DFT results

hexagonal Pd3Ni3GeSi2 (space group P-6), +1.6% biaxial strain in the (0001) plane | PBEsol | volume: 12.7 Å³ per atom
face-centered cubic copper | r2SCAN | volume: 11.4 Å³ per atom [expt.: volume = 11.79 Å³/atom (293 K, diffraction)]